Simulation summary

[GGA-PBEsol] MoCo6Si6 (P6/mmm, hexagonal): formation enthalpy = -0.57 eV per atom
[rev-vdW-DF2] PtZrSSe3 (Pm, monoclinic): calculated density = 6.911 g/cm3, avg. NN distance r_NN = 2.524 angstrom, lattice constant a = 6.077 angstrom, unit-cell parameter b = 3.719 angstrom, unit-cell edge length c = 11.84 angstrom, β angle of the conventional unit cell = 94.01 degrees
[GGA-PBE] MoWS4, two-dimensional structure, +0.75% uniaxial strain along the shortest lattice vector: E_vac − E_CBM = 4.14 eV
[BLYP] Al3Ag2Co (P3m1, trigonal), ferromagnetic configuration: D(E) averaged from about 0.4 eV below to about 0.4 eV above E_F = 0.562 states/eV per atom, spin polarization near the Fermi level = -28.99 %, maximum atom-resolved spin moment = 1.021 μB
[GGA-PBE] NbTaSc2Se6 (R3, rhombohedral): lattice constant a = 6.321 angstrom, unit-cell edge length c = 19.58 angstrom, calculated density = 6.158 g/cm3, avg. NN distance r_NN = 2.655 angstrom, shortest Sc–neighbor distance in the first coordination shell = 2.665 angstrom, maximum first-shell bond length around scandium = 2.700 angstrom
[GGA-PBE] CoZrAs (F-43m, cubic) (remark: doubtful): electron effective mass = 2.34 mₑ
[r²SCAN] Mn7Na6O14 (R-3, rhombohedral): total magnetic moment per atom = 1.00 Bohr magnetons per atom
[GGA-PBEsol] cesium hexafluorostannate(IV) (Fm-3m, cubic), at a pressure of 5 GPa: harmonic mean of the directional hole effective masses = 3.141 mₑ
[DFT-LDA] MgCd (P-6m2, hexagonal), constrained to the CdZn lattice: Debye temperature derived from elastic moduli = 316.8 K
[PET-OMat-S (machine-learned potential)] hcp iridium, at a pressure of 10 GPa: min. optical phonon freq. at Γ (imag. as negative) = 118.9 cm-1
[GGA-PBE] yuanjiangite (SnAu): V/N = 23.9 Å³/atom [observed: volume 22.35 Å³/atom (diffraction)]
[HSE06@PBE] hafnium zirconate (P-4m2, tetragonal), at a pressure of 8 GPa: computed E_g^dir = 6.449 eV